1. Ca2GeTe3 (P-3m1): PET-OMAD-S (machine-learned potential) formation energy -1.09 eV/atom
2. TiRh2Cu (P4/mmm): r2SCAN+SOC volume 13.4 Å³/atom
3. Ni₂Au (No. 139): DFT (LDA) density of states within about 0.2 eV of the Fermi level 1.536 states/eV per atom, mean Fermi velocity 2.178 10⁵ m/s, spin polarisation near the Fermi level -72.88 %, largest spin moment on one atom 0.479 μB
4. Au₂CrO₂ (No. 164), biaxial ε∥ = +1%, (0001) plane: r2SCAN+rVV10 computed band gap 0.00 eV
5. Cu₂HgIn₂Se₄S (No. 8): DFT-PBEsol volume 24.2 Å³/atom
6. CdZn₃O₄ (No. 115): DFT (LDA) computed band gap 0.22 eV; vs experiment: CdZn3O4 (alloy, P63mc): band gap = 2.46 eV (film, near-band-edge luminescence)
7. SiGe₃S₆Se₂ (No. 1): DFT-r2SCAN hole mass (harmonic mean over directions) 1.735 m_e
8. Sr₂Mg₅Ga₃ (No. 38): optB86b-vdW (remark: doubtful: it includes the strain energy of another functional's geometry) energy of mixing from SrGa4 and SrMg4 in the I4/mmm structure -103.4 meV/atom
9. CO₂ (carbon dioxide) (No. 5): DFT-PBEsol density 2.657 g/cm³, mean distance to the nearest neighbour 1.384 Å, lattice constant a 6.053 Å, lattice constant b 9.970 Å, lattice constant c 4.000 Å, β of the conventional cell 114.3 °; vs experiment: CO2 (dry ice, Pa-3): density = 1560 kg/m³
10. La₂Zn₃Ge (No. 25): DFT (LDA) volume 22.0 Å³/atom
11. ScAuS₂ (No. 160): PET-MAD-S 1.6 (machine-learned potential) lowest optical phonon at the zone centre (negative if imaginary) -74.58 cm⁻¹
12. Sr6SnGeO2 (Fm-3m): DFT (LDA) volume 24.7 Å³/atom
13. MgZnO2 (P4/nmm), +1.5% uniaxial strain along [100]: rigid-ion Morse (force field) volume 9.4 Å³/atom
14. Mo₂IrRh (No. 139): DFT-r2SCAN density of states within about 0.2 eV of the Fermi level 0.483 states/eV per atom, mean Fermi velocity 7.446 10⁵ m/s, Drude plasma energy (mean over directions) 7.412 eV, Drude plasma energy (in the basal plane) 7.657 eV, Drude plasma energy (along c) 6.896 eV, resistivity times mean free path, ρλ (mean over directions) 7.545 10⁻¹⁶ Ω m²
15. LiNbO2 (P63/mmc), +1.6% biaxial strain in the (11-20) plane: PBEsol+DMFT largest lasting moment of a d shell in the paramagnet 0.000 μB, largest instantaneous moment of a d shell 1.512 μB
16. TiVSeTe₃ (No. 156): DFT-HSE06 net magnetic moment 0.18 μB/atom